{"compound": "KRuPb2O6", "space_group": "P2_1/c", "method": "PBEsol", "unit-cell parameter a [Å]": 5.629, "b-axis lattice constant [Å]": 6.274, "unit-cell edge length c [Å]": 10.03, "D_calc [g cm⁻³]": 7.332, "average nearest-neighbor distance [Å]": 2.053, "conventional unit-cell parameter β [°]": 123.7}
{"compound": "YZn12", "space_group": "C2/m", "system": "Mg substituting for Zn (site 3 of 3), 1 in 24", "method": "r2SCAN", "unit-cell parameter a [Å]": 10.15, "b-axis lattice constant [Å]": 8.843, "unit-cell edge length c [Å]": 5.148, "average bond length at the dopant site (10 nearest neighbors) [Å]": 2.740, "volumetric strain based on volume per atom [%]": 1.630}
{"compound": "potassium niobate (KNbO3)", "space_group": "Amm2", "system": "Ru_Nb defect, site fraction 1/8", "method": "r2SCAN", "unit-cell parameter a [Å]": 3.962, "b-axis lattice constant [Å]": 5.683, "unit-cell edge length c [Å]": 5.701, "average bond length at the dopant site (6 nearest neighbors) [Å]": 1.978, "volumetric strain based on volume per atom [%]": -1.365}
{"compound": "TiAl3", "space_group": "I4/mmm", "system": "Au substituting for Al (site 5 of 5), 4.17% Au", "method": "r2SCAN", "unit-cell parameter a [Å]": 3.861, "unit-cell edge length c [Å]": 33.57, "average bond length at the dopant site (12 nearest neighbors) [Å]": 2.822, "volumetric strain based on volume per atom [%]": 0.291}
{"compound": "MgFeRh4Al2", "space_group": "P4/mmm", "system": "Zn_Al defect (site 1 of 2), site fraction 1/8", "method": "r2SCAN", "unit-cell parameter a [Å]": 4.243, "unit-cell edge length c [Å]": 6.006, "average bond length at the dopant site (8 nearest neighbors) [Å]": 2.597, "volumetric strain based on volume per atom [%]": 0.052}
{"compound": "VNbO4", "space_group": "P-6m2", "method": "rVV10", "unit-cell parameter a [Å]": 2.897, "unit-cell edge length c [Å]": 9.639}
{"compound": "Zr5Sb4", "space_group": "P6_3/mcm", "system": "Hf_Zr defect (7-fold site), Hf doping level: 5%", "method": "r2SCAN", "unit-cell parameter a [Å]": 8.816, "unit-cell edge length c [Å]": 5.949, "average bond length at the dopant site (7 nearest neighbors) [Å]": 3.002, "volumetric strain based on volume per atom [%]": -0.214}
{"compound": "rutile TiO2", "space_group": "P42/mnm", "method": "PBEsol", "unit-cell parameter a [Å]": 4.591, "unit-cell edge length c [Å]": 2.939, "measured": "a = 4.58, c = 2.95 Å (rutile)"}
{"compound": "ZnN2O6", "space_group": "Pa-3", "system": "As_N defect, site fraction 1/8", "method": "r2SCAN", "unit-cell parameter a [Å]": 7.585, "average bond length at the dopant site (3 nearest neighbors) [Å]": 1.641, "volumetric strain based on volume per atom [%]": 3.743}
{"compound": "Ga2S2Te", "space_group": "Cc", "method": "HSE06", "unit-cell parameter a [Å]": 11.63, "b-axis lattice constant [Å]": 7.093, "unit-cell edge length c [Å]": 7.492, "D_calc [g cm⁻³]": 4.171, "average nearest-neighbor distance [Å]": 2.320, "conventional unit-cell parameter β [°]": 121.4}
{"compound": "V6IrNi", "space_group": "Pm-3", "system": "Ru_Ir defect, site fraction 1/4", "method": "r2SCAN", "unit-cell parameter a [Å]": 4.699, "average bond length at the dopant site (12 nearest neighbors) [Å]": 2.627, "volumetric strain based on volume per atom [%]": -0.112}
{"compound": "SnMoTe4", "space_group": "P-6m2", "method": "r2SCAN+rVV10", "unit-cell parameter a [Å]": 3.641, "unit-cell edge length c [Å]": 14.90}
{"compound": "IrPt4Pd3", "space_group": "C2/m", "method": "r2SCAN", "unit-cell parameter a [Å]": 5.518, "b-axis lattice constant [Å]": 5.513, "unit-cell edge length c [Å]": 8.343}
{"compound": "magnesium tetraphosphide (MgP4)", "space_group": "P2_1/c", "method": "HSE06", "unit-cell parameter a [Å]": 5.158, "b-axis lattice constant [Å]": 5.080, "unit-cell edge length c [Å]": 7.525, "D_calc [g cm⁻³]": 2.524, "average nearest-neighbor distance [Å]": 2.261, "conventional unit-cell parameter β [°]": 98.48, "measured": "a = 5.144, b = 5.085, c = 7.526 Å (on the paper's own axes), density 2.56 g/cm³ (CdP4 type, powder, directly measured density)"}
{"compound": "CaSnN2", "space_group": "I-42d", "method": "r2SCAN", "unit-cell parameter a [Å]": 5.647, "unit-cell edge length c [Å]": 7.919}
{"compound": "ScZrRuGa", "space_group": "P4mm", "method": "r2SCAN", "unit-cell parameter a [Å]": 3.274, "unit-cell edge length c [Å]": 6.630}